Computed values

[DFT (PBEsol)] NiSi3P4 (I-42m), biaxial ε∥ = -0.75%, (110) plane: volume per atom = 17.1 Å^3/atom; vs observed: unstrained NiSi3P4 (I-42m): volume 17.22 Å³/atom (diffraction)
[DFT (PBEsol)] InGa2YN4 (P2/m): bulk elastic modulus = 158 GPa
[DFT (PBEsol)] B1 ZrN: bulk elastic modulus = 270 GPa; vs observed: bulk modulus 248 GPa
[r²SCAN+rVV10+SOC] Cd2SeTe (P-4m2): volume per atom = 31.4 Å^3/atom
[DFT (PBE)] PdIrMn3Mo3 (Pm): volume per atom = 13.8 Å^3/atom
[DFT (PBEsol)] ZrSi2 (Cmcm): theoretical energy band gap = 0.00 eV; vs observed: band gap 0 eV (metallic, no gap)
[PBE+D3(BJ)] 3R-WS2 (R3m), -1.5% biaxial strain in the (0001) plane: cell length a = 3.110 angstrom, lattice parameter c = 18.24 angstrom, crystallographic density Dx = 8.085 g/cm3, avg. NN distance rNN = 2.398 angstrom, shortest W–neighbor distance in the first coordination shell = 2.398 angstrom, largest W–ligand distance in the first coordination shell = 2.399 angstrom; vs observed: unstrained WS2 (3R, R3m): a = 3.16, c = 18.45 Å, density 7.73 g/cm³
[DFT-LDA] 3R-MoSe2 (R3m), biaxial ε∥ = -3%, (0001) plane: theoretical energy band gap = 0.89 eV; vs observed: MoSe2 (R3m): optical gap 1.54 eV (nanostructure, 1 layer, photoluminescence)
[DFT-LDA] alpha-Fe: second-order elastic constant C12 = 201.6 GPa, second-order elastic constant C44 = 150.3 GPa, highest spin magnetic moment among all atomic sites = 1.976 μ_B, Hill-averaged Poisson ratio = 0.301, vL (polycrystal) = 6.796 km/s, isotropic aggregate VS = 3.623 km/s; vs observed: C12 146.5 GPa (α, single crystal, 293 K, ultrasonic), C44 116 GPa (α (ferrite), single crystal), ordered moment 2.2 μB (for Fe, polarized neutron diffraction), Poisson's ratio 0.29 (polycrystal, 295 K), longitudinal speed of sound 5.95 km/s (polycrystal, 295 K), transverse speed of sound 3240 m/s (298 K, Armco iron)
[PBE0@PBE] Sb2Te3, 2D slab: valence band maximum below the vacuum level = 5.35 eV
[DFT (r2SCAN)] RuTiSr2O6 (I4/m): magnetic moment = 0.20 μ_B/atom
[DFT (PBE)] NbTaN2 (P-6m2), pressure: 3 GPa: volume per atom = 10.6 Å^3/atom
[DFT-LDA] AlB3N4 (Imm2): theoretical energy band gap = 2.27 eV
[MACE-MPA-0 (machine-learned potential)] AlScY2O6 (P-6m2): bulk elastic modulus = 150 GPa
[SevenNet-l3i5 (machine-learned potential)] AlGa6P3As4 (R3m): bulk elastic modulus = 65 GPa
[DFT-LDA] Sn2PdIn5 (Pmm2): volume per atom = 23.2 Å^3/atom